[PBE] Pb2CdSeTe2 [P3m1, no. 156], at 3 GPa: modulus of rigidity (Hill average) = 22.09 GPa, polycrystalline Young's modulus (Hill) = 58.73 GPa, elastic modulus C11 = 84.11 GPa, elastic modulus C12 = 41.79 GPa, elastic modulus C13 = 47.27 GPa, elastic modulus C33 = 75.66 GPa
[PBE] W5Mo2 [Fmmm, no. 69], (001) plane strained biaxially by +3%: electronic DOS in a window of about ±0.2 eV centered on the Fermi energy = 0.512 states/eV per atom, strain energy = 42.28 meV atom⁻¹, average in-plane stress (tensile positive) = 13.20 GPa
[PET-OMAD-S (machine-learned potential)] TaZn3 [Pm-3m, no. 221]: volume = 14.5 Å^3/atom
[PBEsol] PbSiC2 [R3m]: theoretical E_gap = 0.52 eV
[PET-OMat-S (machine-learned potential)] Nb3Si4As2 [C222, no. 21]: modulus of rigidity (Hill average) = 107.4 GPa, polycrystalline Young's modulus (Hill) = 262.8 GPa
[rigid-ion Morse (force field)] ZrTiO4 [Pmmm], +1% uniaxial strain along [001]: strain energy = 1.501 meV atom⁻¹, uniaxial stress (tension positive) = 4.061 GPa
[LDA] B2 YCu, at 4 GPa: electronic DOS in a window of about ±0.2 eV centered on the Fermi energy = 0.573 states/eV per atom, mean Fermi speed = 5.965 10⁵ m/s
[Tersoff (force field)] zinc blende ZnO, (111) plane strained biaxially by -1.5%: volume = 11.6 Å^3/atom; vs measured: unstrained ZnO (P63mc): volume = 11.90 Å³/atom (298 K, diffraction)
[PBE] V2S5 [P2/m], at 1.5 GPa: electronic DOS in a window of about ±0.2 eV centered on the Fermi energy = 0.517 states/eV per atom, spin polarisation near the Fermi level = 16.30 %, largest on-site spin moment = 0.599 μB, relative enthalpy ΔH vs. the Cmmm polymorph = 0.000 meV atom⁻¹
[LDA] CdMnSe2 [Cm, no. 8], [001] axis strained uniaxially by +0.75%: effective mass of electrons = 0.13 m₀
[GLLB-SC] Pb2ZrHfO6 [R3m, no. 160], [0001] axis strained uniaxially by -0.8%: theoretical direct gap E_g,dir = 5.270 eV
[LDA] delafossite CuInO2 [R-3m], +1.5% biaxial strain in the (0001) plane: theoretical direct gap E_g,dir = 0.489 eV
[PBE] NiSbSe4 [P2/m, no. 10]: electronic DOS in a window of about ±0.2 eV centered on the Fermi energy = 0.511 states/eV per atom
[PBE] cubic perovskite LaFeO3, at 2 GPa: cell length a = 3.851 angstrom, ρ_calc = 7.057 g/cm^3, mean NN distance = 2.085 angstrom, average distance from the Fe site to its 6 nearest neighbors = 1.926 angstrom; vs measured: LaFeO3 (orthorhombic, Pnma) at ambient pressure: density = 6.63 g/cm³
[PBEsol] HfV3O8 [C2/m], on the lattice of HfNb3O8: mean NN distance = 1.964 angstrom, average distance from the V site to its 6 nearest neighbors = 2.013 angstrom
[PBEsol] HfSSe, two-dimensional structure, biaxial in-plane strain ε = +1.6%: lowest zone-center optical phonon frequency (negative if imaginary) = 110.5 cm-1